With r2SCAN, we obtain for trigonal ordered Sn0.5Ge0.5Pb2 (space group P3m1) (at 1.5 GPa) a volume of 36.1 Å³ per atom. Measurements on YBO3 (Cmcm) at ambient pressure find a volume of 10.89 Å³/atom (diffraction). With PBEsol, we obtain for orthorhombic yttrium borate (space group Pnma) (at 3 GPa) a volume of 10.3 Å³ per atom. Calculations on rhombohedral titanium tantalum carbide TiTaC2 (space group R-3m) with PET-OMat-S (machine-learned potential) yield a volume of 10.7 Å³ per atom. As measured, unstrained La2CuO4 (Cmce) has a volume of 13.63 Å³/atom (diffraction). Calculations on T-lanthanum cuprate (space group I4/mmm) (uniaxial strain ε = +2% along [001]) with r2SCAN yield a volume of 13.6 Å³ per atom. With PET-MAD-S 1.6 (machine-learned potential), we obtain for rhombohedral B2NP (space group R3m) a volume of 8.8 Å³ per atom. Calculations on tetragonal rubidium lanthanum tin oxide RbLaSn2O6 (space group I-42m) with LDA yield a volume of 13.1 Å³ per atom. Calculations on PbSc2TiO6 (space group R32) with MACE-MPA-0 (machine-learned potential) yield a volume of 13.1 Å³ per atom. Calculations on orthorhombic Tb2Fe3Ge2Si3 (space group Ibam) with PBE yield a volume of 15.5 Å³ per atom. Calculations on tetragonal calcium titanium ruthenium oxide Ca2TiRuO6 (space group P4/mmm) with SevenNet-0 (machine-learned potential) yield a volume of 11.9 Å³ per atom. With GFN1-xTB (tight binding), we obtain for cubic B4P3N (space group P-43m) a volume of 10.3 Å³ per atom. With PBEsol, we obtain for tetragonal SbGa2AlP4 (space group P-4m2) a volume of 22.3 Å³ per atom. Calculations on orthorhombic ordered Sc0.75Al0.25N (space group Pmmm) with PBE yield a volume of 10.9 Å³ per atom.